Simulation summary

GGA-PBE run on zinc telluride, slab cut parallel to the (10-10) plane, about 11 Å thick, with S for the outermost Te finished: electron affinity = 3.95 eV
LDA+U run on VOCl (Pmmn), sheet, 1 layer finished: ionization energy = 6.79 eV
GGA-PBE run on trigonal TaNbCN (P3m1), (11-20)-oriented surface, 6.0 Å film finished: mean distance to the nearest neighbour = 2.110 Å, distance between the film's outermost nuclei = 4.298 Å, shortest distance between two atoms = 2.017 Å
LDA run on tetragonal BaO2 (I4/mmm), Cl substituting for O, 10% Cl finished: net spin moment of the cell = 0.990 μB, largest spin moment on one atom = 0.411 μB
GGA-PBEsol run on trigonal Hg2MgTe3 (P3m1), neutral Hg-on-Mg antisite defect, 24-atom cell finished: mean outward shift of the defect site's first shell of neighbours = 0.031 Å, largest shift of a host atom = 0.051 Å
GGA-PBEsol run on tetragonal Ta2NbC3 (I4/mmm), (001)-oriented surface, 13.3 Å film finished: density of states within about 0.2 eV of the Fermi level = 0.293 states/eV per atom
HSE run on PdF4 (I41md) finished: calculated band gap = 2.84 eV
GGA-PBEsol run on monoclinic Ba2LaNbO6 (C2/m), (010)-oriented surface, 9.1 Å film finished: surface energy = 1.14 J/m2
GGA-PBEsol run on trigonal Ge7Si (P3m1), neutral F interstitial defect, 32-atom cell finished: largest shift of a host atom = 0.016 Å
SevenNet-l3i5 (machine-learned potential) run on trigonal Te (P3121) finished: volume = 35.4 Å³/atom; vs measured: volume = 33.94 Å³/atom (diffraction)
HSE06@PBE run on ilmenite-type lithium niobate, substitutional Pb on the Li site, 1 in 8 finished: calculated widest gap near the Fermi level = 3.186 eV, calculated gap between filled and empty levels = 0.810 eV, net spin moment of the cell = 0.999 μB, largest spin moment on one atom = 0.327 μB; vs measured: undoped LiNbO3 (trigonal, R3c): band gap = 4.0 eV
GGA-PBEsol run on cubic Na2TaNbO6 (Fm-3m) finished: formation energy = -2.65 eV/atom
GGA-PBE run on rhombohedral SnSiC2 (R3m), (11-20)-oriented surface, 10.0 Å film finished: calculated band gap = 0.40 eV
GGA-PBE run on Co2FeAl (Fm-3m), (110) surface, 4.0 Å film finished: net magnetic moment = 1.23 μB/atom
MACE-MPA-0 (machine-learned potential) run on MnVP2 (Pmn21) finished: lowest optical phonon at the zone centre (negative if imaginary) = 115.1 cm⁻¹
PET-OMat-S (machine-learned potential) run on orthorhombic Hf2NbC3 (Immm) finished: bulk modulus = 247 GPa
GGA-PBEsol run on tetragonal tungsten disilicide (I4/mmm), (001)-oriented surface, 11.7 Å film finished: surface energy = 2.81 J/m2
r²SCAN+rVV10 run on Sn2S2SeTe (P3m1) finished: density of states within about 0.4 eV of the Fermi level = 0.220 states/eV per atom
r²SCAN+D3(BJ)-ATM run on rhombohedral Sc3AlN4 (R-3m) finished: calculated band gap = 0.61 eV
PET-OMat-S (machine-learned potential) run on BaSrSbVO6 (F-43m) finished: bulk modulus = 152 GPa
r²SCAN run on tetragonal PbSnO2 (P4mm), two-dimensional crystal, 2 layers finished: calculated smallest direct gap = 1.506 eV
GGA-PBEsol run on cubic gold (Fm-3m), (111)-oriented surface, 14.2 Å film finished: work function = 5.32 eV; vs measured: work function = 5.31 eV ((111) face)
LDA run on cubic Fe3Ag (Pm-3m) finished: density of states within about 0.4 eV of the Fermi level = 1.016 states/eV per atom, spin polarisation near the Fermi level = -49.38 %, largest spin moment on one atom = 2.501 μB
GGA-PBE run on rhombohedral TiAlC2 (R-3m), neutral Ti vacancy, 28-atom cell finished: mean outward shift of the defect site's first shell of neighbours = 0.055 Å, largest shift of a host atom = 0.109 Å
PET-MAD-S 1.6 (machine-learned potential) run on rhombohedral Zr2CN (R-3m), (11-20)-oriented surface, 6.5 Å film finished: surface energy = 3.14 J/m2
SevenNet-l3i5+D3(BJ) (machine-learned potential) run on rhombohedral GaAlP2 (R3m) finished: volume = 20.1 Å³/atom
PET-OMat-S (machine-learned potential) run on tetragonal germanium disulfide (I-42d), (110)-oriented surface, 5.9 Å film finished: surface energy = 0.46 J/m2
GGA-PBE run on monoclinic YScAlN3 (C2/m) finished: shortest distance between two atoms = 2.029 Å
GGA-PBE run on iron, slab cut parallel to the (111) plane, about 12 Å thick, with Mo for the outermost Fe (remark: doubtful) finished: net magnetic moment = 1.68 μB/atom
GGA-PBEsol run on AuCu3-type LuGa3 finished: density of states within about 0.2 eV of the Fermi level = 0.384 states/eV per atom
GGA-PBE run on orthorhombic TiTaSi4 (F222), substitutional As on the Si site (14-fold site), 1 in 24 (remark: doubtful: it includes the strain energy of another functional's geometry) finished: substitution energy = 0.51 eV
PBE+D3(BJ) run on monoclinic CdBiO2Cl (P21/m), two-dimensional crystal, 1 layer finished: electron affinity = 3.73 eV